Crystal  Symmetry  Case  Functional  Volume [Å3/atom]  measured
orthorhombic KC  Immm  -  LDA  24.1  KC (C2/m): volume = 32.07 Å³/atom (diffraction)
tetragonal ordered Cd$_{0.5}$Hg$_{0.5}$O  P4/mmm  +0.75% [100] uniaxial strain  PBEsol  13.7  unstrained Cd0.5Hg0.5O (C2/m): volume = 15.04 Å³/atom (diffraction)
monoclinic ordered CdS$_{0.25}$Se$_{0.5}$Te$_{0.25}$  Pm  (001) biaxial strain, ε = +2%  PBEsol  29.2  -
YCo3B2  P6/mmm  +2% biaxial strain in the (0001) plane  PBE  11.1  unstrained YCo3B2 (P6/mmm): volume = 11.11 Å³/atom (diffraction)